CsCd4P3 (space group P4/mmm)
functional: PET-OMat-S (machine-learned potential)
lowest zone-center optical phonon frequency (negative if imaginary): 29.88 1/cm

trigonal ordered Rb0.5K1.5NaAs (space group P3m1, trigonal)
functional: N12-SX
calculated E_g: 0.67 eV

In3Al2P5 (space group Imm2)
functional: GGA-PBEsol
remark: without LO-TO splitting
highest Γ-point phonon frequency: 424 1/cm

rhombohedral cadmium metastannate (space group R3c, rhombohedral)
functional: PET-OMAD-S (machine-learned potential)
lowest zone-center optical phonon frequency (negative if imaginary): 101.5 1/cm
κ_l,avg (300 K): 6.014 W m⁻¹ K⁻¹
κ_L (⊥ c, 300 K): 6.315 W m⁻¹ K⁻¹
κ_L along the c axis at room temperature: 5.413 W m⁻¹ K⁻¹
isotopically pure lattice thermal conductivity κ_pure at room temperature, averaged over x, y and z: 6.069 W m⁻¹ K⁻¹

InGa5Se6 (space group Cm)
functional: r²SCAN+D3(BJ)
hole effective mass m_h* harmonically averaged over directions: 0.507 m_0
frequency of the highest optical mode at Γ in the computed cell: 309.2 1/cm
ΔE_mix vs. C2/m GaSe and C2/m InSe: 0.055 meV/atom

Pt3Al (space group Pm-3m), -0.8% biaxial strain in the (110) plane
functional: CHGNet 0.3.0 (machine-learned potential)
remark: without LO-TO splitting
highest Γ-point phonon frequency: 209 1/cm

rhombohedral LaTlSSe (space group R3m, rhombohedral)
functional: HSE06 hybrid DFT
lattice parameter a: 4.343 Å
cell length c: 22.79 Å
density: 6.080 g/cm3
⟨d_NN⟩: 3.020 Å
average bond length from Se to its 6 closest atoms: 3.161 Å

trigonal Zr3C2N (space group P-3m1, trigonal)
functional: HSEsol+SOC
V/N: 12.4 Å³/atom

orthorhombic BaSrZnP2 (space group Cmc21, orthorhombic)
functional: GGA-PBEsol
remark: without LO-TO splitting
highest Γ-point phonon frequency: 275 1/cm

orthorhombic Sc2Si3 (space group Fdd2, orthorhombic)
functional: r2SCAN meta-GGA
V/N: 16.5 Å³/atom

tetragonal PdCuIn2 (space group P4/mmm, tetragonal)
functional: DFT-LDA
electronic DOS in a window of about ±0.2 eV centered on the Fermi energy: 0.279 states/eV per atom
mean magnitude of the group velocity on the Fermi surface: 9.589 10⁵ m/s

monoclinic Rb2NaInI4 (space group P2/m, monoclinic)
functional: GGA-PBEsol
electron effective mass: 0.49 m_0

rhombohedral CoPt3 (space group R-3m, rhombohedral)
functional: HSE06 hybrid DFT
electronic DOS in a window of about ±0.2 eV centered on the Fermi energy: 0.449 states/eV per atom
spin polarization around the Fermi energy: -9.06 %
max. atomic spin moment m_s: 2.357 Bohr magnetons
measured: CoPt3 (Pm-3m): ordered moment = 1.64 μB (for Co, polarized neutron diffraction)

tetragonal RuPdNi2 (space group P4/mmm, tetragonal)
functional: HSE06 hybrid DFT
remark: doubtful: a missing or small moment may come from starting with too little spin, or none
heat of formation: 0.36 eV atom⁻¹

Co2Ni4In2BC (space group I4/mmm)
functional: SevenNet-l3i5 (machine-learned potential)
Hill shear modulus: 31.84 GPa
Hill-averaged Young's modulus: 89.14 GPa
elastic stiffness constant C11: 180.3 GPa
elastic stiffness constant C12: 165.1 GPa
elastic stiffness constant C13: 88.54 GPa
elastic stiffness constant C33: 292.4 GPa

tetragonal GaAl2BN4 (space group I-42m, tetragonal), at p = 3 GPa
functional: LC-ωPBE
calculated smallest direct gap: 9.510 eV